First-principles data

* cubic perovskite PbCrO3 in Pm-3m, on the lattice of PbTiO3: PET-OMat-S (machine-learned potential) Hill shear modulus 27.08 GPa, Hill-averaged Young's modulus 75.12 GPa, C11 113.8 GPa, C12 109.7 GPa, C44 80.51 GPa, Poisson's ratio ν_H in the Hill approximation 0.387
* TiMoVN3 in Imm2: LDA cell volume per atom 9.1 Å3/atom
* NbN in I41md: SevenNet-l3i5 (machine-learned potential) bulk modulus K 266 GPa; vs lab value: NbN (hexagonal epsilon-NbN, P63/mmc): bulk modulus 373.3 GPa (ceramic, 300 K, ultrasonic interferometry)
* ordered Ti0.5Hf0.5N in P-6m2: r²SCAN density of electronic states g(E) within roughly 0.2 eV on either side of the Fermi level 0.482 states/eV per atom, ⟨v_F⟩ 5.117 10⁵ m/s
* Ta2LiNaO6 in R3: HSE06@PBE computed band-gap energy 5.21 eV
* VZrC2 in P4/mmm: PBE (remark: doubtful: it includes the strain energy of another functional's geometry) enthalpy of formation -0.49 eV/atom
* AlCuIr in Imma, at 12 GPa: PBE density of electronic states g(E) within roughly 0.2 eV on either side of the Fermi level 0.525 states/eV per atom
* Fe2BaS4 in P6322, +2% uniaxial strain along [11-20], other dimensions held: PBEsol maximum local spin moment 2.747 μ_B, strain energy per atom 1.529 meV per atom, uniaxial stress (tension positive) 1.139 GPa
* delta-GaSe, -2.4% biaxial strain in the (0001) plane: r2SCAN+D3(BJ)-ATM lowest q = 0 optical phonon frequency ν_opt (minus sign if imaginary) 11.37 cm⁻¹, mean electronic dielectric constant ε_∞ 6.707, orientationally averaged refractive index in the long-wavelength limit 2.590; vs lab value: unstrained GaSe (phase not stated): electronic permittivity 7.443 (high frequency), refractive index 2.75 (single crystal, at 1547 nm)
* ZrSiO4 in Pmmm: MACE-MPA-0 (machine-learned potential) cell volume per atom 10.8 Å3/atom; vs lab value: ZrSiO4 (I41/amd): volume 10.94 Å³/atom (diffraction)
* Ag4NaI5 in C2/m: revTPSS (remark: doubtful: it includes the strain energy of another functional's geometry) enthalpy of formation -0.39 eV/atom
* SrNa2SiS4 in P-421m: PET-MAD-S 1.6 (machine-learned potential) enthalpy of formation -1.44 eV/atom